Computed values

1. BaMn(PO4)F2 (space group P21/c): r2SCAN+U (remark: without LO-TO splitting) highest zone-center phonon 1120 cm⁻¹
2. Na4CoO4 (space group No. 2): r2SCAN+U (remark: without LO-TO splitting) highest zone-center phonon 694 cm⁻¹
3. Ag2MgFeF7 (space group No. 74): r2SCAN+U (remark: has imaginary modes; without LO-TO splitting) highest zone-center phonon 563 cm⁻¹
4. BiMgMnO6 (space group P-1): r2SCAN+U (remark: without LO-TO splitting) highest zone-center phonon 661 cm⁻¹
5. rock-salt RbF: r²SCAN (remark: without LO-TO splitting) highest zone-center phonon 158 cm⁻¹; vs observed: highest zone-centre phonon = 156 cm⁻¹ (far-infrared reflection)
6. ZnMnCr4Se8 (space group No. 216): r²SCAN (remark: without LO-TO splitting) highest zone-center phonon 294 cm⁻¹
7. CuS2O5 (space group No. 15): r2SCAN+rVV10 (remark: without LO-TO splitting) highest zone-center phonon 1112 cm⁻¹
8. CuNiSbS3 (space group P212121): r²SCAN (remark: without LO-TO splitting) highest zone-center phonon 362 cm⁻¹